Calculations on Co$_{8}$Ir in I4/mmm with DFT-PBEsol yield a density of 11.25 g/cm³, a mean distance to the nearest neighbour of 2.432 Å, a lattice constant a of 7.468 Å, a lattice constant c of 3.514 Å and a mean distance from the Co site to its 12 nearest neighbours of 2.484 Å.

When AlScO3 (Pnma) is measured, the volume is 9.30 Å³/atom (283 K, diffraction). With GAM, we obtain for AlScO$_{3}$ in P2$_{1}$/m a volume of 12.2 Å³ per atom.